formula, symmetry, functional, remark, volume [A^3/atom], lab value
orthorhombic ordered CdS0.25Se0.75, Amm2, r2SCAN meta-GGA, -, 28, -
monoclinic Hg4TeSO8, P2, MACE-MPA-0+D3(BJ) (machine-learned potential), -, 19, -
orthorhombic Ti4GeN2O, Amm2, r2SCAN meta-GGA, -, 11, -
triclinic CuWO4, P-1, DFT (PBEsol), not the ground state, 11, volume = 11.02 Å³/atom (diffraction)
Sc3Hf2ZrRu3Ir3, Imm2, DFT (PBEsol), -, 16, -
BaSrNi2Pb6, Amm2, r2SCAN meta-GGA, -, 28, -
monoclinic Be6Hg2MgZn3Te12, Cm, HSE06 hybrid DFT, -, 27, -
tetragonal Co2CuAl4, I4/mmm, EAM (force field), -, 14, -
rhombohedral ZrSeH2, R3m, PET-OMAD-S (machine-learned potential), -, 12, -
InGa5Al2N4P4, P1, r2SCAN meta-GGA, -, 16, -
tetragonal LaIr4B4, P42/n, MACE-MPA-0 (machine-learned potential), -, 13, volume = 12.99 Å³/atom (diffraction)
rhombohedral Zr2TaMoC4, R3m, r2SCAN meta-GGA, -, 12, -